Simulation summary

Compound & Symmetry & Case & Theory & Remark & Volume [Å³ per atom] & measured \\
\hline
C4 Hf6 N3 Nb1 & R3m & - & PET-OMat-S (machine-learned potential) & - & 12 & - \\
Nb2 Ta1 & Fmmm & -1.6% biaxial strain in the (001) plane & GGA-PBE & - & 18 & - \\
O6 Sn1 Sr2 Ti1 & Amm2 & - & LDA+U & doubtful & 12 & - \\
Ag1 Al1 Cu2 & F4̄3m & at 6 GPa & WC & - & 13 & - \\
As2 Co1 Na2 Ni1 & P4̄m2 & -2.25% biaxial strain in the (110) plane & GGA-PBE & - & 18 & - \\
beta-copper(I) chloride & - & - & optB88-vdW & - & 20 & volume 21.25 Å³/atom (diffraction) \\
Eu2 Mn9 Ru5 & I4̄2m & - & PBE+U & - & 16 & - \\
Nb1 Te4 W1 & P6̄m2 & at 4 GPa & rev-vdW-DF2 & - & 24 & - \\
GeSi3 & R3m & +1% biaxial strain in the (0001) plane & DFT-LDA & - & 20 & - \\
Al1 Ga2 P3 & Cc & - & GGA-PBEsol & - & 20 & - \\
Hf1 Pt6 Si2 & P6̄ & at 9 GPa & MACE-MPA-0 (machine-learned potential) & - & 15 & - \\
Cr2 K1 O6 Y1 & P6̄m2 & - & GGA-PBE & - & 12 & - \\
STO & P4mm & - & MACE-MPA-0 (machine-learned potential) & - & 12 & SrTiO3 (Pm-3m): volume 11.91 Å³/atom (diffraction) \\
Cd2 In1 O6 V1 & C2/m & +2% uniaxial strain along [001] & GGA-PBEsol & - & 12 & - \\
GaAl3AsSb3 & Cm & - & PET-MAD-S 1.6 (machine-learned potential) & - & 28 & - \\
Ba6 O2 Pb1 Sn1 & P4/mmm & - & DFT-LDA & - & 31 & - \\
lithium disilicate & Ccc2 & - & GGA-PBE & - & 12 & volume 11.23 Å³/atom (293 K, diffraction) \\
Co4 Ge1 Sn1 & P6̄m2 & - & GGA-PBE & - & 13 & - \\
Gd1 Ru2 & Fd3̄m & +1.2% biaxial strain in the (001) plane & PET-OMat-S (machine-learned potential) & - & 18 & - \\
CdSb & Fm-3m & - & PET-OMAD-S (machine-learned potential) & - & 26 & CdSb (Pbca): volume 28.46 Å³/atom (diffraction) \\
S5 Se3 W4 & P3m1 & -1% biaxial strain in the (0001) plane & PBE+D3(BJ) & - & 18 & - \\
Ag1 Al8 Cu4 Ir3 & Cm & +0.5% biaxial strain in the (100) plane & GGA-PBE & - & 15 & - \\
Si6 Ta2 Zr1 & C222 & -1.6% biaxial strain in the (010) plane & SevenNet-l3i5 (machine-learned potential) & - & 15 & - \\
Ir2Ni2SiGe3 & Pm & at 4 GPa & AM05 & - & 14 & - \\
Cd1 O4 Zn3 & Pm & - & MACE-MPA-0 (machine-learned potential) & - & 13 & - \\
chalcopyrite AGSe & I4̄2d & -0.8% uniaxial strain along [100] & GGA-PBEsol & - & 24 & unstrained AgGaSe2 (I-42d): volume 24.42 Å³/atom (diffraction) \\
Ga1 In1 P1 Sb1 & R3m & - & GGA-PBEsol & - & 27 & - \\
MgSnSeTe & P4/mmm & -0.75% uniaxial strain along [110] & PET-OMat-S (machine-learned potential) & - & 27 & - \\
TlGaS2 & P3m1 & - & DFT-LDA & - & 23 & - \\
magnesium sulfide & P6₃mc & - & DFT-LDA & - & 22 & MgS (Fm-3m): volume 17.61 Å³/atom (diffraction) \\
Ge1 Mg2 N4 Si1 & Pc & +0.8% uniaxial strain along [100] & GGA-PBEsol & - & 11 & - \\
Hf1 Si8 Ti2 Zr1 & Amm2 & - & PET-MAD-S 1.6 (machine-learned potential) & - & 15 & - \\